Computed values

## NbTi2Si2Ge (space group P2/m), +4.5% biaxial strain in the (001) plane
DFT-r2SCAN results
a-axis lattice constant: 3.083 Å
length of lattice vector b: 3.878 Å
cell parameter along the c axis: 8.246 Å
theoretical density: 5.367 g/cm³
nearest-neighbor distance averaged over all atoms: 2.619 Å
min. Si–1NN distance: 2.597 Å

## CoPd$_5$I$_2$, 2D form
DFT-PBEsol results
a-axis lattice constant: 3.958 Å
nearest-neighbor distance averaged over all atoms: 2.677 Å
thickness between the outermost atoms: 7.288 Å

## wittichenite Cu$_3$BiS$_3$, -1.2% biaxial strain in the (100) plane
DFT-PBE results
a-axis lattice constant: 6.966 Å
length of lattice vector b: 7.628 Å
cell parameter along the c axis: 10.28 Å
theoretical density: 6.028 g/cm³
nearest-neighbor distance averaged over all atoms: 2.307 Å
min. S–1NN distance: 2.242 Å
experiment: Cu3BiS3 (P212121): a = 6.716, b = 7.723, c = 10.395 Å (diffraction, on the paper's own axes); unstrained Cu3BiS3 (wittichenite, P212121): density = 6.19 g/cm³

## BaTiO3 (space group Amm2), -0.8% biaxial strain in the (001) plane
DFT-PBEsol results
a-axis lattice constant: 3.923 Å
length of lattice vector b: 5.609 Å
cell parameter along the c axis: 5.697 Å
theoretical density: 6.177 g/cm³
nearest-neighbor distance averaged over all atoms: 2.071 Å
min. Ba–1NN distance: 2.762 Å
experiment: BaTiO3 (Amm2): a = 3.986, b = 5.674, c = 5.69 Å (diffraction, on the paper's own axes); unstrained BaTiO3 (P4mm): density = 5.9 g/cm³